First-principles data

cubic TaTi₃C₄ (#221) was studied in DFT-r2SCAN, where its density of states within about 0.2 eV of the Fermi level equals 0.208 states/eV per atom.

Within HSEsol+SOC, orthorhombic ZrGe₂ (#70) is found to have a density of states within about 0.2 eV of the Fermi level of 0.259 states/eV per atom.

Within PBEsol+D3(BJ), tetragonal Sr₂CaCu (#99) (in the Sr₂CaAu lattice) (remark: doubtful) is found to have a density of states within about 0.2 eV of the Fermi level of 1.004 states/eV per atom and a mean Fermi velocity of 2.957 10⁵ m/s.

Within WC, orthorhombic BaLa₂Zn₂ (#65) is found to have a density of states within about 0.2 eV of the Fermi level of 1.477 states/eV per atom.

Within DFT (LDA), tetragonal Ti₂Ni (#139) (in the Ti₂Pd lattice) is found to have a density of states within about 0.2 eV of the Fermi level of 0.833 states/eV per atom and a mean Fermi velocity of 3.142 10⁵ m/s.

Within DFT-r2SCAN, rhombohedral InGa₄PSb₄ (#160) is found to have a density of states within about 0.2 eV of the Fermi level of 0.047 states/eV per atom.

Within HSE12s, Mo3Cu (P2/m) (on the lattice of Mo3Ag) is found to have a density of states within about 0.2 eV of the Fermi level of 0.579 states/eV per atom and a mean Fermi velocity of 4.473 10⁵ m/s.

Within r²SCAN+SOC, rhombohedral ordered Nb₀.₅Ta₀.₅C (#166) is found to have a density of states within about 0.2 eV of the Fermi level of 0.330 states/eV per atom and a mean Fermi velocity of 7.631 10⁵ m/s.

Within DFT-HSE06, Cr2Tl (I4/mmm) is found to have a density of states within about 0.2 eV of the Fermi level of 0.487 states/eV per atom, a mean Fermi velocity of 5.354 10⁵ m/s, a shear modulus (Hill average) of 95.86 GPa, a Young's modulus (Hill average) of 242.4 GPa, an elastic constant C11 of 329.9 GPa and an elastic constant C12 of 97.91 GPa.

Within DFT-r2SCAN, Nb4AlGeC2 (P-6m2) is found to have a density of states within about 0.2 eV of the Fermi level of 0.350 states/eV per atom.

Within vdW-DF-C09, orthorhombic TaRh₂ (#63) is found to have a density of states within about 0.2 eV of the Fermi level of 0.784 states/eV per atom.

Within DFT-PBEsol, α-Ti (#194) ([0001]–[112̄0] shear strain: +5.4%) is found to have a density of states within about 0.2 eV of the Fermi level of 1.161 states/eV per atom, a mean Fermi velocity of 2.609 10⁵ m/s, a Drude plasma energy (mean over directions) of 3.912 eV, a resistivity times mean free path, ρλ (mean over directions) of 10.90 10⁻¹⁶ Ω m², an energy relative to the unstrained cell of 7.087 meV/atom and a shear stress of 2.272 GPa. Experiment gives unstrained Ti (P63/mmc) a plasma energy of 2.52 eV (Drude fit by eye to infrared optical constants).

A15 Mo₃Ir (at 2.5 GPa) was studied in DFT-HSE06, where its density of states within about 0.2 eV of the Fermi level equals 0.806 states/eV per atom.

Hf2Zr2CN3 (P3m1) was studied in DFT-PBEsol, where its density of states within about 0.2 eV of the Fermi level equals 0.256 states/eV per atom, its shear modulus (Hill average) equals 160.2 GPa, its Young's modulus (Hill average) equals 398.3 GPa, its elastic constant C11 equals 501.8 GPa, its elastic constant C12 equals 154.8 GPa and its elastic constant C13 equals 114.7 GPa.

Within TPSS, hexagonal TiReSi (#189) is found to have a density of states within about 0.2 eV of the Fermi level of 0.261 states/eV per atom.

Within DFT (LDA), TiSeTe (P-3m1) is found to have a density of states within about 0.2 eV of the Fermi level of 0.492 states/eV per atom.

hexagonal Pt₅Rh (#189) was studied in WC (remark: doubtful), where its density of states within about 0.2 eV of the Fermi level equals 1.993 states/eV per atom.

Within optB88-vdW, FeSi-type PdAl ((001) plane strained biaxially by +2%, remaining dimensions unchanged) is found to have a density of states within about 0.2 eV of the Fermi level of 0.284 states/eV per atom, an energy relative to the unstrained cell of 11.50 meV/atom and a mean in-plane stress, positive in tension of 5.860 GPa.

Within TASK, Fe3Co4Ge (P4/mmm) (at 8 GPa) is found to have a density of states within about 0.2 eV of the Fermi level of 0.185 states/eV per atom, a spin polarisation near the Fermi level of 49.15 % and a largest spin moment on one atom of 3.159 μB.

Within DFT-PBEsol, cubic Ni₃Pd (#221) (in the Ni₃Fe lattice) is found to have a density of states within about 0.2 eV of the Fermi level of 1.496 states/eV per atom, a mean Fermi velocity of 2.789 10⁵ m/s, a spin polarisation near the Fermi level of -73.14 % and a largest spin moment on one atom of 0.706 μB.

Within optB88-vdW, tetragonal ZrAuAg₂ (#139) is found to have a density of states within about 0.2 eV of the Fermi level of 0.630 states/eV per atom and a mean Fermi velocity of 4.051 10⁵ m/s.

Within DFT-HSE06, tetragonal IrSi (#129) is found to have a density of states within about 0.2 eV of the Fermi level of 0.451 states/eV per atom and a mean Fermi velocity of 6.619 10⁵ m/s.

Within DFT-PBEsol, orthorhombic W₂Ru (#65) is found to have a density of states within about 0.2 eV of the Fermi level of 0.785 states/eV per atom, a Drude plasma energy (mean over directions) of 4.417 eV and a resistivity times mean free path, ρλ (mean over directions) of 10.79 10⁻¹⁶ Ω m².

cubic NbNiCuIn (#216) (in the HfNiCuIn lattice) was studied in DFT-r2SCAN, where its density of states within about 0.2 eV of the Fermi level equals 0.543 states/eV per atom, its mean Fermi velocity equals 3.774 10⁵ m/s and its largest spin moment on one atom equals 0.000 μB.